NiCr2O4 (space group I41md); r²SCAN; largest site-resolved magnetic moment: 2.39 Bohr magnetons; volume magnetization μ$_{0M}$: 0.65 T; energetic preference for ferromagnetism over the lowest-lying alternative ordering: -87 meV per magnetic atom; vs expt.: NiCr2O4 (Fddd): ordered moment = 1.83 μB (for Ni, 2 K, neutron powder diffraction); NiCr2O4 (spinel): saturation moment per atom = 0.0471 μB (4.2 K, at 10 kOe)